Crystal; Symmetry; System; Method; Remark; Result; experimental value
Ti2IrNiCu2Al2; #115; -; PET-OMat-S (machine-learned potential); -; "c44 90.88 GPa; Voigt-Reuss-Hill Poisson ratio ν_VRH 0.359; polycrystalline P-wave velocity 5.292 km/s; speed of sound (shear waves, polycrystal) 2.483 km/s; θ_D from elastic constants 347.8 K"; -
CdHg6S7 (cadmium mercury sulfide); #160; -; DFT-PBEsol; -; "c44 13.72 GPa; Voigt-Reuss-Hill Poisson ratio ν_VRH 0.379; polycrystalline P-wave velocity 3.360 km/s; speed of sound (shear waves, polycrystal) 1.482 km/s; θ_D from elastic constants 169.7 K"; -
BeCd3S2Te2; #160; -; DFT-PBEsol; -; "c44 14.04 GPa; Voigt-Reuss-Hill Poisson ratio ν_VRH 0.348; polycrystalline P-wave velocity 3.829 km/s; speed of sound (shear waves, polycrystal) 1.849 km/s; θ_D from elastic constants 208.4 K"; -
Al2SiTe; #122; -; PET-OMAD-S (machine-learned potential); -; "c44 34.29 GPa; Voigt-Reuss-Hill Poisson ratio ν_VRH 0.289; polycrystalline P-wave velocity 5.163 km/s; speed of sound (shear waves, polycrystal) 2.814 km/s; θ_D from elastic constants 315.0 K"; -
intermetallic SrErAu2Ga2; #164; -; MACE-MPA-0 (machine-learned potential); -; "c44 24.69 GPa; Voigt-Reuss-Hill Poisson ratio ν_VRH 0.274; polycrystalline P-wave velocity 3.190 km/s; speed of sound (shear waves, polycrystal) 1.780 km/s; θ_D from elastic constants 206.8 K"; -
cesium orthoborate; #176; -; MACE-MPA-0+D3(BJ) (machine-learned potential); -; "c44 7.04 GPa; Voigt-Reuss-Hill Poisson ratio ν_VRH 0.274; polycrystalline P-wave velocity 2.431 km/s; speed of sound (shear waves, polycrystal) 1.356 km/s; θ_D from elastic constants 146.4 K"; -
LaYSeTe; #160; -; PET-MAD-S 1.6 (machine-learned potential); -; "c44 45.44 GPa; Voigt-Reuss-Hill Poisson ratio ν_VRH 0.312; polycrystalline P-wave velocity 3.995 km/s; speed of sound (shear waves, polycrystal) 2.088 km/s; θ_D from elastic constants 226.8 K"; -
Cd2HgS2Te; #156; -; Stillinger-Weber (force field); -; "c44 24.01 GPa; Voigt-Reuss-Hill Poisson ratio ν_VRH 0.298; polycrystalline P-wave velocity 3.769 km/s; speed of sound (shear waves, polycrystal) 2.021 km/s; θ_D from elastic constants 222.4 K"; -
MgCdMn4Te6; P3m1; -; SevenNet-0 (machine-learned potential); not the ground state; "c44 8.20 GPa; Voigt-Reuss-Hill Poisson ratio ν_VRH 0.396; polycrystalline P-wave velocity 3.171 km/s; speed of sound (shear waves, polycrystal) 1.317 km/s; θ_D from elastic constants 137.8 K"; -
MgCd2ZnSe4 (magnesium cadmium zinc selenide); #160; -; MACE-MPA-0 (machine-learned potential); -; "c44 13.36 GPa; Voigt-Reuss-Hill Poisson ratio ν_VRH 0.339; polycrystalline P-wave velocity 3.717 km/s; speed of sound (shear waves, polycrystal) 1.836 km/s; θ_D from elastic constants 202.6 K"; -
intermetallic Sc2CuAg; #123; -; MACE-MPA-0 (machine-learned potential); -; "c44 44.92 GPa; Voigt-Reuss-Hill Poisson ratio ν_VRH 0.287; polycrystalline P-wave velocity 4.605 km/s; speed of sound (shear waves, polycrystal) 2.516 km/s; θ_D from elastic constants 313.9 K"; -
CuHg2AlSe4 (copper mercury aluminum selenide); #82; -; SevenNet-l3i5 (machine-learned potential); -; "c44 23.46 GPa; Voigt-Reuss-Hill Poisson ratio ν_VRH 0.349; polycrystalline P-wave velocity 3.367 km/s; speed of sound (shear waves, polycrystal) 1.620 km/s; θ_D from elastic constants 182.4 K"; -
CoCu8; I4/mmm; -; PET-OMat-S (machine-learned potential); -; "c44 82.42 GPa; Voigt-Reuss-Hill Poisson ratio ν_VRH 0.339; polycrystalline P-wave velocity 4.930 km/s; speed of sound (shear waves, polycrystal) 2.433 km/s; θ_D from elastic constants 358.3 K"; -
AuIn3As2Te2; #115; -; DFT-PBEsol; -; "c44 25.62 GPa; Voigt-Reuss-Hill Poisson ratio ν_VRH 0.341; polycrystalline P-wave velocity 3.460 km/s; speed of sound (shear waves, polycrystal) 1.699 km/s; θ_D from elastic constants 182.0 K"; -
intermetallic Pd4AgAu3; #166; -; EAM (force field); -; "c44 34.82 GPa; ω_max(Γ) of the simulation cell 194.6 cm⁻¹; ΔE_mix vs. R-3m PdAg and R-3m PdAu -3.678 meV/atom; Voigt-Reuss-Hill Poisson ratio ν_VRH 0.397; polycrystalline P-wave velocity 3.883 km/s; speed of sound (shear waves, polycrystal) 1.607 km/s"; -
intermetallic Mg3Sc3Cu2; #189; -; PET-OMat-S (machine-learned potential); -; "c44 31.24 GPa; Voigt-Reuss-Hill Poisson ratio ν_VRH 0.301; polycrystalline P-wave velocity 5.250 km/s; speed of sound (shear waves, polycrystal) 2.800 km/s; θ_D from elastic constants 341.8 K"; -
body-centered cubic vanadium; -; R-3m symmetry prior to optimization; DFT (r2SCAN); -; "c44 20.87 GPa; E − E_bcc 1.17 meV/atom; Voigt-Reuss-Hill Poisson ratio ν_VRH 0.417; polycrystalline P-wave velocity 6.139 km/s; speed of sound (shear waves, polycrystal) 2.311 km/s; θ_D from elastic constants 329.3 K"; C44 = 42.6 GPa (single crystal, 300 K), Poisson's ratio = 0.365 (isotropic), longitudinal speed of sound = 6.017 km/s (polycrystal, ultrasonic), transverse speed of sound = 2774 m/s (293 K), Debye temperature = 380 K (low-temperature value)
Zr2LiAu; P4/mmm; -; PET-MAD-S 1.6 (machine-learned potential); doubtful: it relaxed to a cell whose proportions differ from the given one's by over 8%; "c44 54.98 GPa; Voigt-Reuss-Hill Poisson ratio ν_VRH 0.377; polycrystalline P-wave velocity 4.183 km/s; speed of sound (shear waves, polycrystal) 1.857 km/s; θ_D from elastic constants 234.1 K"; -
RuPdP (ruthenium palladium phosphide); #216; -; DFT-PBEsol; -; "c44 58.91 GPa; Voigt-Reuss-Hill Poisson ratio ν_VRH 0.328; polycrystalline P-wave velocity 6.199 km/s; speed of sound (shear waves, polycrystal) 3.136 km/s; θ_D from elastic constants 433.2 K"; -
HgZn2SeTe2; P3m1; -; Stillinger-Weber (force field); -; "c44 20.87 GPa; Voigt-Reuss-Hill Poisson ratio ν_VRH 0.338; polycrystalline P-wave velocity 3.534 km/s; speed of sound (shear waves, polycrystal) 1.750 km/s; θ_D from elastic constants 192.8 K"; -
InGa2AlSb4; P-42m; -; optB88-vdW; -; "c44 29.20 GPa; Voigt-Reuss-Hill Poisson ratio ν_VRH 0.264; H_V (empirical estimate) 3.503 GPa; polycrystalline P-wave velocity 3.811 km/s; speed of sound (shear waves, polycrystal) 2.159 km/s; θ_D from elastic constants 225.1 K"; -
BaIrSnO6 (barium iridium tin oxide); #149; -; hybrid DFT (HSE06); not the ground state; "c44 31.93 GPa; largest local magnetic moment (spin contribution) 1.391 μ_B; Voigt-Reuss-Hill Poisson ratio ν_VRH 0.323; polycrystalline P-wave velocity 4.714 km/s; speed of sound (shear waves, polycrystal) 2.410 km/s; θ_D from elastic constants 320.9 K"; -
BaLa3Zn2; P4mm; -; PET-OMat-S (machine-learned potential); -; "c44 16.89 GPa; Voigt-Reuss-Hill Poisson ratio ν_VRH 0.247; polycrystalline P-wave velocity 2.810 km/s; speed of sound (shear waves, polycrystal) 1.629 km/s; θ_D from elastic constants 166.8 K"; -
CrTiSiC3; P3m1; -; MACE-MPA-0 (machine-learned potential); -; "c44 48.60 GPa; Voigt-Reuss-Hill Poisson ratio ν_VRH 0.309"; -